crystal, space group, case, theory, result, measured
SnPbGe₄S₂Te₄, Cm, "+3% biaxial strain in the (001) plane, other dimensions held", GGA-PBEsol, lowest q = 0 optical phonon frequency ν_opt (minus sign if imaginary) 37.13 cm^-1, -
In₂AlGaP₂Sb₂, Pm, -, LDA, volume per atom 26.2 A^3/atom, -
ordered Sn₀.₇₅Ge₀.₂₅O₂, Immm, -, r²SCAN, lowest q = 0 optical phonon frequency ν_opt (minus sign if imaginary) 104.4 cm^-1; orientation-averaged phonon thermal conductivity at 300 K 26.21 W m-1 K-1; average lattice thermal conductivity of the isotopically pure crystal at 300 K 27.28 W m-1 K-1, -
ScOF, F4̄3m, -, B1WC, lowest q = 0 optical phonon frequency ν_opt (minus sign if imaginary) 281.5 cm^-1, -
rhombohedral BaTiO3, R3m, +0.75% uniaxial strain along [11-20], optB88-vdW, ΔE vs. the undeformed cell 0.210 meV/atom; uniaxial stress σ (positive in tension) 0.620 GPa, -
zinc-blende CdSe, F-43m, +1.2% biaxial strain in the (110) plane, PET-OMAD-S (machine-learned potential), volume per atom 28.5 A^3/atom, unstrained CdSe (P63mc): volume 28.05 Å³/atom (diffraction)
MgCd₂O₃, P3̄m1, -, GLLB-SC, calculated lowest direct bandgap 2.089 eV, -
ZrNbCO, P4/mmm, -, HSE06, average DOS within approximately ±0.2 eV of the Fermi level 0.310 states/eV per atom; average Fermi velocity 9.151 10⁵ m/s, -
MgTiIrAl, F4̄3m, +1.6% biaxial strain in the (001) plane, r²SCAN0, calculated lowest direct bandgap 2.638 eV, -
hexagonal LiO, P63/mmc, -0.5% uniaxial strain along [11-20], PET-OMAD-S+D3(BJ) (machine-learned potential), ΔE vs. the undeformed cell 0.103 meV/atom; uniaxial stress σ (positive in tension) -0.856 GPa, -
TlBiS₂, R3m, -, PET-OMat-S (machine-learned potential), volume per atom 28.1 A^3/atom, "TlBiS2 (R-3m): volume 26.59 Å³/atom (295 K, diffraction)"
LiCu₂Ge, Fm3̄m, -, PET-OMat-S (machine-learned potential), volume per atom 12.8 A^3/atom, volume 12.78 Å³/atom (diffraction)